Calculated properties

formula & symmetry & observed & method & remark & enthalpy of formation [eV atom⁻¹] \\
\hline
MgIrP & Pnma & - & r²SCAN & - & -0.7 \\
Sr2CuS2O & Immm & - & r²SCAN & - & -1.8 \\
Hf3Zr5N8 & P3m1 & - & r²SCAN & - & -1.9 \\
Fe13Sn3 & Pm-3m & - & PBEsol & - & 0.0 \\
Nb10AgAu & C2/m & - & PET-MAD-S 1.6 (machine-learned potential) & - & 0.0 \\
ordered Mg0.2Cd0.2Zn0.6Te & Imm2 & - & LDA & - & -0.3 \\
CoPTe & Pbca & - & HSE06 & - & -0.3 \\
TlCuS & P4/nmm & formation enthalpy -88.31 kJ/mol (298 K, EMF of cells with a Cu+ solid electrolyte) & r2SCAN+SOC & doubtful: it includes the strain energy of another functional's geometry & -0.3 \\
MnAg4Pt4 & Cm & - & PBEsol & - & 0.0 \\
AgGaSO & I2_12_12_1 & - & LDA & doubtful: it includes the strain energy of another functional's geometry & -0.9 \\
ordered Ta1.5Nb1.5Mo & R-3m & - & r²SCAN & - & 0.0 \\
HfNbSn2S8 & Pm & - & r2SCAN+D3(BJ) & - & -1.0 \\